PBE+D3(BJ) predicts that MgSn2ZnO4 (space group P4/nmm) (at 4 GPa) has a directionally averaged hole effective mass (harmonic mean) of 0.662 m₀. PBE+D3(BJ) gives Se3 W1 (space group #113) ((001) plane strained biaxially by -0.8%) an E(ε) − E(0) of 0.335 meV atom⁻¹ and a mean in-plane stress σ_∥ (positive = tensile) of -0.171 GPa. r2SCAN gives Pd1 Pt1 Sn8 (space group #21) an average volume per atom of 24.1 Å³ per atom. EAM (force field) gives Co2Al3 (space group R-3m) (remark: doubtful: it relaxed to a cell whose proportions differ from the given one's by over 8%) a lowest optical-branch frequency at the BZ center (negative for an imaginary mode) of 70.97 cm^-1. PBE+D3(BJ) gives Sn1 Te4 Zr1 (space group #164) an average volume per atom of 29.9 Å³ per atom. PBEsol gives Co1 Cu1 (space group #194) ([1-100] axis strained uniaxially by -0.8%) an average volume per atom of 10.8 Å³ per atom. PBE0@PBE predicts that Cd1 Mo2 O8 Zn1 (space group #3) (under biaxial strain of +1.6% in the (100) plane, other dimensions fixed) has a computed electronic band gap of 4.75 eV. PET-OMat-S+D3(BJ) (machine-learned potential) gives Al1 Ga1 In4 Sb6 (space group #8) ([100] axis strained uniaxially by +2%) an average volume per atom of 33.1 Å³ per atom. PBEsol predicts that Al1 In4 P3 Sb2 (space group #8) (remark: without LO-TO splitting) has a highest optical phonon frequency at Γ of 396 cm^-1. PBEsol gives rutile TaO2 a formation enthalpy of -2.68 eV atom⁻¹. AM05 gives Al6 N5 P1 (space group #156) an electronic DOS in a window of about ±0.4 eV centered on the Fermi energy of 0.089 states/eV per atom. PBE gives Cd1 Pb5 Te6 (space group #12) (+4.5% axial strain along [010] at fixed cross-section) an E(ε) − E(0) of 11.99 meV atom⁻¹ and a σ_uniaxial (tensile > 0) of 2.257 GPa. r2SCAN gives Mg1 P2 S1 Zn3 (space group #123) a formation enthalpy of -0.19 eV atom⁻¹. PBEsol predicts that Nb2B (space group P-3m1) has a ρ_0λ within the basal plane of 8.446 10⁻¹⁶ Ω m² and a ρλ along the c-axis of 14.19 10⁻¹⁶ Ω m². HSE06 gives ZrTiO4 (space group Cmmm) a computed electronic band gap of 3.58 eV. In the lab, ZrTiO4 (alloy, Pbcn) shows a band gap of 3.65 eV (diffuse reflectance at room temperature). PBEsol gives Al4 Mn1 Ni1 Ru2 (space group #65) an electronic DOS in a window of about ±0.4 eV centered on the Fermi energy of 0.525 states/eV per atom, a spin polarisation of the electronic states near the Fermi level of -41.12 % and a max. atomic spin moment m_s of 1.977 μ_B. SevenNet-0 (machine-learned potential) gives Cs2Ge2Cl3Br3 (space group Cm) a bulk modulus of 7 GPa. PBEsol predicts that rock-salt TiC (space group #225) has a density of 5.021 g cm⁻³, an avg. NN distance r_NN of 2.147 Å, a cell parameter a of 4.295 Å and an average distance from the Ti site to its 6 nearest neighbors of 2.147 Å. In the lab, it shows a density of 4.92 g/cm³ (298 K) and a = 4.324 Å (powder, X-ray diffraction). PET-OMat-S+D3(BJ) (machine-learned potential) gives O5 Ta2 (space group #25) ((001) plane strained biaxially by +3.6%) an E(ε) − E(0) of 39.31 meV atom⁻¹ and a mean in-plane stress σ_∥ (positive = tensile) of 13.65 GPa. HSE06@PBE gives SnSi3O8 (space group P3m1) a computed direct gap E_g,dir of 5.229 eV. r2SCAN gives BaO2 (space group Pnma) (at 1.5 GPa) (remark: doubtful) an average electron effective mass of 1.83 m₀. r²SCAN+rVV10 predicts that WMoSe2Te2 (space group P3m1) (+1.5% biaxial strain in the (0001) plane) has a computed electronic band gap of 0.35 eV. MACE-MPA-0 (machine-learned potential) gives Ge1 Pb4 Se1 Te4 (space group #160) ((0001) plane strained biaxially by -0.8%) an E(ε) − E(0) of 0.693 meV atom⁻¹ and a mean in-plane stress σ_∥ (positive = tensile) of -0.423 GPa. PBE gives Ge1 Hf2 O3 (space group #187) a computed electronic band gap of 0.00 eV.